Computed values

Q: What does r2SCAN+rVV10 give for TiRhCoZn in F-43m?
A: The mean atomic volume is 12.8 Å3/atom.

Q: What does HSE give for rhombohedral Be3HgTe3S in R3m?
A: The mean atomic volume is 23.1 Å3/atom.

Q: What does r²SCAN give for orthorhombic intermetallic Fe3Al in Immm (remark: doubtful: it relaxed to a cell whose proportions differ from the given one's by over 8%)?
A: The mean atomic volume is 12.1 Å3/atom.

Q: What does r²SCAN give for tetragonal intermetallic Ti5AuIn4 in P4/mmm?
A: The mean atomic volume is 18.5 Å3/atom.

Q: What does r²SCAN give for orthorhombic TeO2 in Ima2?
A: The mean atomic volume is 16.9 Å3/atom.
In the lab, TeO2 (P41212) shows a volume of 14.66 Å³/atom (diffraction).

Task: estimate the r²SCAN result for orthorhombic KInAu2I4 (potassium indium gold iodide) in I222.
Answer: mean atomic volume 39.1 Å3/atom

Q: What does DFT-LDA give for orthorhombic intermetallic Hf2Ag5Au3 in Amm2?
A: The mean atomic volume is 17.1 Å3/atom.

Task: estimate the GGA-PBEsol result for orthorhombic Ta2NbC3 (tantalum niobium carbide) in Cmcm.
Answer: mean atomic volume 11.0 Å3/atom

Task: estimate the GGA-PBEsol result for MnCoPd2Ni8 in P-1.
Answer: mean atomic volume 11.3 Å3/atom

Q: What does r²SCAN give for tetragonal Ca4PbTe5 (calcium lead telluride) in I4/mmm?
A: The mean atomic volume is 33.1 Å3/atom.

Task: estimate the PET-OMat-S (machine-learned potential) result for monoclinic La4Y2C3Se3 in C2/m.
Answer: mean atomic volume 23.3 Å3/atom

Task: estimate the r²SCAN result for Y2Au3Si in Pmm2.
Answer: mean atomic volume 20.9 Å3/atom

Task: estimate the SevenNet-0 (machine-learned potential) result for ScIrO4 in P21/c.
Answer: mean atomic volume 11.5 Å3/atom

Task: estimate the MACE-MPA-0 (machine-learned potential) result for HT-TiPtGe.
Answer: mean atomic volume 15.8 Å3/atom

Task: estimate the PET-OMat-S (machine-learned potential) result for orthorhombic AlGa3N2PSb in Imm2.
Answer: mean atomic volume 17.5 Å3/atom

Q: What does HSE06+D3 give for monoclinic SbSe2 in C2/m?
A: The mean atomic volume is 27.5 Å3/atom.